Simulation summary

1. orthorhombic Ga [Cmce, orthorhombic], (100) in-plane biaxial strain of +1%: DFT-PBEsol (remark: doubtful: the k-mesh, or the interpolation on it, may be too coarse) volume 19.5 Å^3/atom [experiment: unstrained Ga (Cmce): volume = 19.59 Å³/atom (diffraction)]